Sr2MgGa2As4 (space group C2/m), +3% shear strain between [100] and [010]
functional: MS-PBEl
density of states within about 0.2 eV of the Fermi level: 0.107 states/eV per atom

Ni8Co4Fe (space group No. 12), at 6 GPa
functional: DFT-PBEsol
lattice constant a: 7.726 Å
lattice constant b: 3.429 Å
lattice constant c: 10.05 Å
density: 9.530 g/cm³
mean distance to the nearest neighbour: 2.418 Å
shortest distance from Fe to its first shell of neighbours: 2.430 Å

OI-hafnium dioxide, shear strain of +3% between the [001] and [010] directions
functional: DFT-PBEsol
hole mass (harmonic mean over directions): 2.120 m_e
energy relative to the unstrained cell: 4.196 meV/atom
shear stress: 4.081 GPa

In2CuSn (space group Fm-3m), at 4 GPa
functional: hybrid DFT (HSE06)
calculated band gap: 0.0 eV

face-centered cubic argon
functional: r2SCAN+rVV10
volume: 34 Å³ per atom

PbIn2SnO6 (space group R-3)
functional: DFT (r2SCAN)
elastic constant C33: 122.7 GPa
elastic constant C44: 28.37 GPa
Poisson's ratio (Hill average): 0.295
longitudinal speed of sound in a polycrystal: 4.875 km/s
transverse speed of sound in a polycrystal: 2.628 km/s
elastic Debye temperature: 347.7 K

Ag6Au2P (space group No. 71)
functional: DFT-PBEsol
volume: 17 Å³ per atom

Pb6SnSTe6 (space group R3m)
functional: WC
calculated smallest direct gap: 0.551 eV

Zn2SrRb2S4 (space group No. 12)
functional: DFT-PBEsol
bulk modulus: 27 GPa

NbTi2B4 (space group No. 71)
functional: MS0
density of states within about 0.2 eV of the Fermi level: 0.276 states/eV per atom

Ti3HfCN2 (space group No. 1), uniaxial strain ∥ [100]: -1.6%
functional: DFT (r2SCAN)
density of states within about 0.4 eV of the Fermi level: 0.329 states/eV per atom
energy relative to the unstrained cell: 3.122 meV/atom
uniaxial stress, positive in tension: -5.458 GPa

GaMnCo2 (space group No. 123), P4/mmm-type order, 67% pairs of dissimilar atoms
functional: PET-OMat-S (machine-learned potential)
transverse speed of sound in a polycrystal: 3.181 km/s
elastic Debye temperature: 465.6 K
experiment: GaMnCo2 (L21 full Heusler, Fm-3m): Debye temperature = 360 K (single crystal, calorimetric, specific heat)

Ba4Ta2O9 (space group P63/m), at 8 GPa
functional: DFT-PBEsol
hole mass (harmonic mean over directions): 2.190 m_e

SnMgCs2S4 (space group No. 121)
functional: DFT-PBEsol
elastic constant C13: 7.20 GPa
elastic constant C33: 92.95 GPa
elastic constant C44: 9.52 GPa
Poisson's ratio (Hill average): 0.276
longitudinal speed of sound in a polycrystal: 3.247 km/s
transverse speed of sound in a polycrystal: 1.805 km/s

BaTeF6 (space group No. 5)
functional: HSE06+BSE
binding energy of the lowest direct exciton: 1.776 eV
energy of the lowest bright exciton: 4.258 eV
onset of strong absorption (10 per μm): 4.120 eV
reflectance at 589 nm: 7.324 %
refractive index at 589 nm: 1.742

Sn2CuTe3 (space group No. 71), uniaxial strain ∥ [100]: +2.4%
functional: DFT (r2SCAN)
longest distance from Sn to its first shell of neighbours: 3.136 Å
mean transverse strain: -0.782 %

AlNb3N2 (space group No. 194), -2% (0001) biaxial strain
functional: r2SCAN+SOC
volume: 13 Å³ per atom

CS14 (space group R-3m), +3% biaxial strain in the (0001) plane
functional: HSE06+D3
lattice constant a: 11.38 Å
lattice constant c: 11.68 Å
density: 1.753 g/cm³
mean distance to the nearest neighbour: 1.939 Å
shortest distance from C to its first shell of neighbours: 1.542 Å
longest distance from C to its first shell of neighbours: 1.542 Å
experiment: unstrained CS14 (rhombohedral, R-3m): a = 10.668, c = 11.551 Å (single crystal, X-ray diffraction)

ZnCdSSe (space group No. 160), shear strain of +2.25% between the [1-100] and [0001] directions
functional: Stillinger-Weber (force field)
energy relative to the unstrained cell: 1.209 meV/atom
shear stress: 0.728 GPa

Ni2Co3Rh (space group No. 38), +1.2% (001) biaxial strain
functional: DFT-PBEsol
lattice constant a: 4.086 Å
lattice constant b: 7.637 Å
lattice constant c: 4.302 Å
density: 9.825 g/cm³
mean distance to the nearest neighbour: 2.475 Å
shortest distance from Ni to its first shell of neighbours: 2.459 Å

Mn4V3Si (space group No. 166)
functional: PET-OMat-S (machine-learned potential)
volume: 12 Å³ per atom

TaTi2C (space group No. 194)
functional: OFR2
calculated band gap: 0.0 eV

Cu2NiCo2 (space group No. 12), uniaxial strain ∥ [010]: -1%
functional: DFT-PBEsol
density of states within about 0.2 eV of the Fermi level: 1.027 states/eV per atom
spin polarisation near the Fermi level: -67.55 %
largest spin moment on one atom: 1.548 μB
energy relative to the unstrained cell: 0.826 meV/atom
uniaxial stress, positive in tension: -2.714 GPa

Al3In2Sc2Sb7 (space group No. 8)
functional: DFT (LDA)
remark: doubtful: it includes the strain energy of another functional's geometry
energy of formation: -0.2 eV per atom

Sn2V (space group No. 181)
functional: DFT-PBEsol
volume: 19 Å³ per atom
experiment: Sn2V (Fddd): volume = 20.24 Å³/atom (diffraction)

ZnCd2Mg3Te6 (space group No. 156)
functional: DFT (r2SCAN)
hole mass (harmonic mean over directions): 0.393 m_e
shear modulus (Hill average): 14.57 GPa
Young's modulus (Hill average): 38.99 GPa
elastic constant C11: 60.14 GPa
elastic constant C12: 31.86 GPa

Rb2TaNbO6 (space group Imm2)
functional: DFT-PBEsol
volume: 13 Å³ per atom

Ga3AlNAs3 (space group P3m1)
functional: SevenNet-0 (machine-learned potential)
volume: 21 Å³ per atom

Fe5Te8 (space group C2/m), on the lattice of V5Te8
functional: N12
net moment: 0.5 μB per atom

Au4Cr (space group No. 12)
functional: MS0
net moment: 0.0 μB per atom

Pd3ScCd2 (space group No. 123)
functional: DFT (r2SCAN)
bulk modulus: 124 GPa

Rh4TiHf3Si4 (space group No. 9)
functional: DFT (r2SCAN)
density of states within about 0.4 eV of the Fermi level: 0.606 states/eV per atom
energy relative to the Pm order: 1.410 meV/atom